DFT results

Crystal; Symmetry; System; Functional; Remark; Result; experiment
WTiCrC3; P-6m2; P-6m2 configuration, 14% heteroatomic pairs; r²SCAN; -; magnetic moment 0.11 μB per atom; -
Pt4Cd3Al; I4/mmm; lattice parameters set to Pt4Zn3Al values; SevenNet-0 (machine-learned potential); -; bulk modulus 277 GPa; -
In3Al3N2As4; P3m1; -; r²SCAN; -; formation energy -0.25 eV per atom; -
TiCu6Al6; Immm; -; r²SCAN; -; density of states within about 0.4 eV of the Fermi level 0.313 states/eV per atom; -
TlSeO2F; P21/m; -; GGA-PBEsol; -; hole mass (harmonic mean over directions) 1.759 m_e; -
Y2Ni4In3; P-3m1; -; HSEsol; -; density of states within about 0.2 eV of the Fermi level 0.376 states/eV per atom; -
Cd3S2Se; R3m; -; PET-OMat-S (machine-learned potential); -; "elastic constant C44 14.90 GPa; Poisson's ratio (Hill average) 0.349; longitudinal speed of sound in a polycrystal 3.864 km/s; transverse speed of sound in a polycrystal 1.859 km/s; elastic Debye temperature 206.5 K"; -
BaCaCu4O6; Pmm2; -; r²SCAN; -; volume 13.6 Å³ per atom; -
MnPd5Si; P4/mmm; -; LDA; -; calculated band gap 0.00 eV; -
SrNbS3; Pm-3m; -; BLYP; -; density of states within about 0.2 eV of the Fermi level 0.319 states/eV per atom; -
α-Li3N; -; under biaxial strain of +2% in the (0001) plane; GGA-PBEsol; doubtful; static dielectric constant 11.8; unstrained Li3N (P6/mmm): static permittivity 10.5 (in the basal plane, infrared reflectivity)
IrNTe; P21/c; -; PET-MAD-S 1.6 (machine-learned potential); -; volume 15.7 Å³ per atom; -